DFT results

sodium niobium oxide in Fd-3m (compare: structure) was studied in RPBE, where its RPBE equilibrium volume equals 14.73 Å³/atom and its RPBE enthalpy of formation ΔH_f at 0 K equals -2.273 eV atom⁻¹. In the lab, NaNbO3 (Pbcm) shows a volume of 11.92 Å³/atom (diffraction) and a formation enthalpy of -1315.9 kJ/mol (298 K).